First-principles data

| compound | space group | case | method | remark | result | measured |
|---|---|---|---|---|---|---|
| Li2MnSiO4 | Fmm2 | neutral silicon-on-manganese antisite, 32-atom cell | PBE+U | - | calculated maximum gap around the Fermi energy 1.617 eV; calculated E_LUMO − E_HOMO 0.958 eV | - |
| vacancy-ordered double perovskite Cs2TeI6 | - | antimony dopant on a tellurium site, 1 in 4 | optB88-vdW | - | calculated maximum gap around the Fermi energy 0.779 eV; calculated E_LUMO − E_HOMO 0.000 eV | undoped Cs2TeI6 (Fm-3m): optical gap 1.52 eV (optical) |
| SnGe2N4 | Imma | oxygen dopant on a nitrogen site (next to 3 Ge and 1 Sn), 1 in 16 | r²SCAN | - | calculated maximum gap around the Fermi energy 0.717 eV; calculated E_LUMO − E_HOMO 0.000 eV | - |
| CuAlGe2P4 | I-4 | neutral copper-on-germanium antisite (site 1 of 2), 32-atom cell | WC | - | calculated maximum gap around the Fermi energy 0.396 eV; calculated E_LUMO − E_HOMO 0.000 eV | - |
| Ti2Ni2AlSb | R3m | - | B3LYP | - | calculated maximum gap around the Fermi energy 1.404 eV; calculated E_LUMO − E_HOMO 1.404 eV | - |
| Ge3Si3N8 | Imm2 | - | PBE0 | - | calculated maximum gap around the Fermi energy 4.235 eV; calculated E_LUMO − E_HOMO 4.235 eV | - |
| Sc2In2AlGaN6 | Pmm2 | - | PBE | - | calculated maximum gap around the Fermi energy 1.434 eV; calculated E_LUMO − E_HOMO 1.434 eV | - |
| spinel Hf3N4 | - | neutral nitrogen vacancy, 28-atom cell | PBE | doubtful | calculated maximum gap around the Fermi energy 0.506 eV | undoped Hf3N4 (cubic Th3P4 type, I-43d): band gap 1.8 eV (nearly direct; spectroscopy combined with theory, soft X-ray spectroscopy) |
| AlN | F-43m | neutral aluminum vacancy, 32-atom cell | PBE | - | calculated maximum gap around the Fermi energy 2.473 eV; calculated E_LUMO − E_HOMO 0.643 eV | undoped AlN (zincblende, F-43m): band gap 5.4 eV (indirect) |
| WMo3S5Se3 | Pm | - | GFN1-xTB (tight binding) | doubtful: it relaxed to a cell whose proportions differ from the given one's by over 8% | calculated maximum gap around the Fermi energy 0.963 eV; calculated E_LUMO − E_HOMO 0.963 eV | - |
| SnC | R3m | - | PBE | - | calculated maximum gap around the Fermi energy 1.610 eV; calculated E_LUMO − E_HOMO 1.610 eV | - |
| Al2AsSb | P-4m2 | tin dopant on an antimony site, 12.5% Sn | PBEsol | - | calculated maximum gap around the Fermi energy 0.387 eV; calculated E_LUMO − E_HOMO 0.000 eV | - |